Simulation summary

Task: estimate the GGA-PBEsol result for triclinic VNb₄O₁₂ [P1].
Answer: maximum local spin moment 0.710 Bohr magnetons

Task: estimate the optPBE-vdW result for a neutral O interstitial in Cs3SO4F [P-43m] (36-atom cell) (remark: doubtful: differences from other cells or methods may come from unequal k-meshes, smearings or other settings).
Answer: maximum local spin moment 1.210 Bohr magnetons

Q: What does r²SCAN give for a Ru atom occupying a Si lattice site in tetragonal tribarium silicate [I4/mcm] (1 out of 4) (remark: doubtful: differences from other cells or methods may come from unequal k-meshes, smearings or other settings)?
A: The maximum local spin moment is 1.010 Bohr magnetons.

Task: estimate the r2SCAN-L result for trigonal CsFeS₂O₈ [P-3] (remark: not the ground state).
Answer: maximum local spin moment 4.054 Bohr magnetons

Q: What does r2SCANh give for S substituting for Br in K2PtBr4 [P4/mmm] (1 in 16) (remark: doubtful: the result may have an error that comes from the set-up or the analysis)?
A: The maximum local spin moment is 0.406 Bohr magnetons.

Task: estimate the r²SCAN result for hexagonal RbAmCO₅ [P6₃/mmc].
Answer: maximum local spin moment 4.495 Bohr magnetons

Q: What does BLYP+U+SOC give for monoclinic nickel tungstate [P2/c] (remark: not the ground state)?
A: The maximum local spin moment is 1.753 Bohr magnetons and the maximum absolute m_orb over all atomic sites is 0.151 Bohr magnetons.
In the lab, NiWO4 (P2/c) shows an ordered moment of 2.25 μB (single crystal, for Ni, single-crystal neutron diffraction).

Task: estimate the MS-B86bl result for orthorhombic VBiO₃ [Pnma].
Answer: maximum local spin moment 1.858 Bohr magnetons

Q: What does GGA-PBEsol give for the (11-20) surface of NaPrS2 [R-3m] (4.1 Å film)?
A: The maximum local spin moment is 1.927 Bohr magnetons.

Q: What does AK13 give for P substituting for Se in MnHgC4N4Se4 [P1] (1 in 8)?
A: The maximum local spin moment is 4.505 Bohr magnetons.

Task: estimate the HSE result for the (1 0 0) surface plane of tetragonal Co₄Pt₄Ni [I4/mmm] (7.9 Å thin film) (remark: doubtful: the cells may be in different spin or electronic states, so their differences needn't come from the stated change).
Answer: maximum local spin moment 2.311 Bohr magnetons

Task: estimate the mTASK result for a Re atom occupying a Sn lattice site in orthorhombic cadmium stannate (1 out of 4) (remark: doubtful: differences from other cells or methods may come from unequal k-meshes, smearings or other settings).
Answer: maximum local spin moment 2.787 Bohr magnetons

Task: estimate the HSE result for orthorhombic K₂VCl₃F [Immm] (remark: not the ground state).
Answer: maximum local spin moment 2.404 Bohr magnetons

Q: What does DFT-LDA give for monoclinic MnTe₂S₆ [C2/m] (remark: doubtful: the moment doesn't fit the electron count, so bands are partly filled on this k-mesh)?
A: The maximum local spin moment is 2.602 Bohr magnetons.

Task: estimate the r²SCAN result for a neutral vacant W site in monoclinic InWO₄F [C2/m] (42-atom simulation cell) (remark: doubtful: this method may have relaxed the cell to another structure than the given one).
Answer: maximum local spin moment 1.568 Bohr magnetons

Task: estimate the HSE result for tetragonal VSnO₄ [I4₁md].
Answer: maximum local spin moment 0.892 Bohr magnetons